{"compound": "NiCr2O4", "space_group": "Fd-3m", "system": "-0.75% uniaxial strain along [001]", "method": "GGA-PBEsol", "volume [Å³ per atom]": 9.9, "measured": "unstrained NiCr2O4 (Fd-3m): volume 10.24 Å³/atom (302 K, diffraction)"}